1. NiPtSi₂ [Pmn2₁, orthorhombic], biaxial ε∥ = -1.6%, (001) plane: PET-OMat-S (machine-learned potential) average volume per atom 14 Å^3/atom
2. K2PdPbO4 [I-4m2], on the lattice of Ag2PdPbO4: GGA-PBE near-Fermi-level density of states (DOS, window half-width ≈ 0.2 eV) 0.305 states/eV per atom
3. cubic PbCsBr₃ [Pm3̄m, cubic]: AM05 average volume per atom 42 Å^3/atom; vs measured: volume = 40.45 Å³/atom (diffraction)
4. CuAlO2 [Pna21], +3% biaxial strain in the (010) plane: HSE calculated bandgap energy 2.1 eV
5. AuCu3-type YSn3 [Pm-3m]: GGA-PBEsol (remark: without LO-TO splitting) highest phonon wavenumber at q = 0 (without LO–TO splitting) 151 cm-1
6. Zn₄Mg₂S₅Se [P3m1, trigonal]: GGA-PBE calculated density 3.503 g/cc, average nearest-neighbor distance 2.394 Å, lattice parameter a 3.936 Å, unit cell dimension c 19.41 Å, mean bond length between the Zn site and its 4 nearest neighbours 2.393 Å
7. Li₂O [Pn3̄m, cubic]: vdW-DF-C09 lowest zone-centre optic mode frequency (negative when imaginary) -108.8 cm-1
8. ordered Hf₀.₅Zr₀.₅SeTe, sheet, biaxially strained in plane by +1.5%: CHGNet 0.3.0 (machine-learned potential) energy relative to the unstrained structure 1.406 meV/atom, average in-plane stress (tensile positive) 0.347 N/m
9. AuCu3-type Pd₃Sc: RPBE E_form -0.8 eV per atom
10. beta-SrCN2 [R-3m]: optB88-vdW effective mass of electrons 0.59 m₀
11. cubic TiBaO₃, starting from the Pm-3m structure: GGA-PBEsol calculated density 6.181 g/cc, average nearest-neighbor distance 2.150 Å, lattice parameter a 3.972 Å, minimum distance from Ti to any other atom 1.986 Å; vs measured: density = 6 g/cm³ (cubic perovskite), a = 3.98 Å (E2_1 (perovskite type))
12. Ni₂Pd₃CoSi₃ [P3m1, trigonal]: TPSS (remark: doubtful: it includes the strain energy of another functional's geometry) E_form -0.2 eV per atom
13. AlGa₂In₃P₆ [P3m1, trigonal]: PBE0@PBE calculated bandgap energy 2.2 eV
14. PtKRbI₆ [F4̄3m, cubic], uniaxial strain ε = +0.75% along [111]: MACE-MPA-0 (machine-learned potential) energy relative to the unstrained structure 0.093 meV/atom, σ_uniaxial (tensile > 0) 0.097 GPa
15. Ba3ZrTi2O9 [Pmm2], +2.4% biaxial strain in the (001) plane: SevenNet-0 (machine-learned potential) average volume per atom 15 Å^3/atom
16. RuO₂ [I4₁/amd, tetragonal]: LAK DOS at EF 0.464 states/eV per atom
17. ZrGeSi₂O₈ [C2/m, monoclinic], pressure: 8 GPa: AM05 calculated minimum direct band gap 3.018 eV
18. Zr₂LaKO₆ [Amm2, orthorhombic]: GGA-PBEsol (remark: doubtful) effective mass of electrons 0.72 m₀
19. CdAu₆Li [P4/mmm, tetragonal]: SevenNet-0 (machine-learned potential) bulk modulus B0 104 GPa
20. HgCa₂Sb [Fm3̄m, cubic]: LDA bulk modulus B0 52 GPa
21. Mo₂TaSc [P2/m, monoclinic], biaxial ε∥ = -2%, (001) plane: GGA-PBE average volume per atom 17 Å^3/atom
22. ordered Sn₀.₁Si₀.₄Ge₀.₅ [Cm, monoclinic]: r²SCAN effective mass of electrons 0.24 m₀
23. HfGeSi₂O₈ [Pmmm, orthorhombic]: r²SCAN lattice parameter a 2.856 Å, b-axis length 6.299 Å, unit cell dimension c 6.308 Å, calculated density 6.369 g/cc, average nearest-neighbor distance 1.841 Å, minimum distance from O to its nearest neighbors 1.800 Å
24. Y₂Sr₂CP₂ [P6̄m2, hexagonal]: GGA-PBE average volume per atom 27 Å^3/atom